DFT results

| crystal | symmetry | case | theory | result | experiment |
|---|---|---|---|---|---|
| TiVF$_6$ | P312 | transition: Curie | r2SCAN+U fit to orders, mean field | mean-field T$_C$ from exchange constants fitted to the energies of magnetic configurations 112 K | - |
| Ba$_2$BiInO$_6$ | Fm-3m | - | HSE06 | calculated minimum direct band gap 0.89 eV | - |
| EuAu$_3$ | P6$_3$/mmc | - | r2SCAN | ΔE$_f$ -0.7 eV per atom | - |
| W$_9$O$_{24}$Cl$_5$ | P2 | without spin polarization | r2SCAN | ΔE$_f$ -2.1 eV per atom | - |
| Mn2TlSbTe | I41md | - | r2SCAN | calculated energy band gap 0.7 eV | - |
| Cd$_3$O$_2$Cl$_2$ | P2$_1$/c | - | HSE06 | calculated minimum direct band gap 2.84 eV | - |
| rubidium monoxide | R-3m | - | r2SCAN+rVV10 | average volume per atom 27 Å3/atom | Rb2O (Fm-3m): volume = 25.52 Å³/atom (diffraction) |
| RbHgBi | P6$_3$/mmc | - | HSE06 | average volume per atom 41 Å3/atom | - |
| Cu$_2$MgO$_2$ | P-3m1 | - | PBE | ρ$_{calc}$ 5.85 g/cm3; formation energy with respect to competing phases 214 meV/atom; cohesive energy E$_c$ 4.05 eV per atom; DOS at E$_F$ 0.78 per eV per atom | - |
| Heusler Pd$_2$MnGe | - | - | r2SCAN | max. atomic moment 4.11 μB; magnetization 0.85 T; absolute value of the spin polarization at E$_F$ 6 %; lowest energy among non-FM spin configurations, referenced to FM 19 meV per magnetic atom | saturation moment per atom = 0.8 μB |
| Li7Co2O7 | P-31m | - | r2SCAN | ΔE$_f$ -1.8 eV per atom | - |
| copper chromium diselenide | R3m | - | r2SCAN | ρ$_{calc}$ 5.95 g/cm3; formation energy with respect to competing phases 37 meV/atom; cohesive energy E$_c$ 3.69 eV per atom | - |
| zinc cyanamide | Fdd2 | - | r2SCAN | ρ$_{calc}$ 3.35 g/cm3; formation energy with respect to competing phases 35 meV/atom; cohesive energy E$_c$ 4.78 eV per atom | - |
| cesium strontium chloride | Imma | - | the RPA on formation and cohesion (on PBEsol's orbitals) | energy of formation from the elements within the RPA -2.60 eV per atom; atomisation energy per atom within the random phase approximation (RPA) 3.66 eV per atom | - |
| BaCrO4 | I41/a | - | r2SCAN | ΔE$_f$ -2.6 eV per atom | BaCrO4 (Pnma): formation enthalpy = -1428 kJ/mol (298 K) |
| LuHTe | P-6m2 | - | PBE | average volume per atom 18 Å3/atom | - |
| WSeBr3 | C2/m | - | r2SCAN+rVV10 | ρ$_{calc}$ 6.25 g/cm3; formation energy with respect to competing phases -10 meV/atom; cohesive energy E$_c$ 3.68 eV per atom | - |
| Li$_3$BAs$_2$Se$_8$ | P-4 | - | DD-r2SCANH with spin-orbit coupling | difference between the lowest direct and fundamental band gaps (E$_{dir}$ − E$_g$) in DD-r2SCANH 0.00 eV | - |
| BaHfN$_2$ | P4/nmm | - | PBE | ρ$_{calc}$ 7.86 g/cm3; formation energy with respect to competing phases -123 meV/atom; cohesive energy E$_c$ 6.03 eV per atom | - |
| SrNi$_2$O$_5$ | C2/c | - | r2SCAN+rVV10 | ΔE$_f$ -1.6 eV per atom | - |
| K2LiInF6 | Fm-3m | - | HSE06 | calculated minimum direct band gap 7.87 eV | - |
| CaAs | P-62m | - | r2SCAN | bulk elastic modulus 50 GPa | - |
| Cr$_2$V$_7$O$_{10}$ | P-1 | - | r2SCAN+U | ρ$_{calc}$ 5.28 g/cm3 | - |
| vanadium disilicide | Fddd | - | r2SCAN | net magnetization 0.0 μ_B/atom | - |